Simulation summary

| formula | symmetry | case | experiment | theory | result |
|---|---|---|---|---|---|
| eskolaite (Cr2O3) | - | - | Cr2O3 (corundum, R-3c): smallest direct gap 3.2 eV (film, 300 K, UV-Vis-IR absorption) | r2SCAN+U | calculated smallest direct gap 3.10 eV |
| La2Sn2O7 | Fd-3m | (110) surface | - | DFT (r2SCAN) | VBM depth below vacuum 5.7 eV |
| FeSi | Pm-3m | - | - | DFT (r2SCAN) | volume 10 Å³ per atom |
| Cu(NO3)2 | Pmc21 | (010) surface | - | r2SCAN+U+rVV10 | VBM depth below vacuum 7.8 eV |
| Nb3SeS3 | P63/m | (12-30) slab | - | r2SCAN+rVV10 | specific surface energy 1.0 J/m² |
| Al3CaSiN5 | P21 | - | - | DFT (r2SCAN) | calculated band gap 4.3 eV |
| Ta3RhBa3RbCsO13 | Cmcm | - | - | hybrid DFT (HSE06) | calculated smallest direct gap 2.73 eV |
| CuCd3InS5 | C2 | - | - | DFT (r2SCAN) | volume 24 Å³ per atom |
| ZnLi2GeSe2S2 | Pmn21 | (0 1 0) slab, against: water | - | r2SCAN+rVV10 | semilocal IP 5.89 eV; EA (semi-local DFT) 3.46 eV |
| CuGeO3 | P42/nmc | - | - | r2SCAN+U+rVV10 | net magnetization 0.0 μB/atom |
| Cs2HgSnS4 | Pbca | - | - | hybrid DFT (HSE06) | calculated smallest direct gap 3.07 eV |
| Zn12As7Te2 | Cm | - | - | DFT (r2SCAN) | net magnetization 0.0 μB/atom |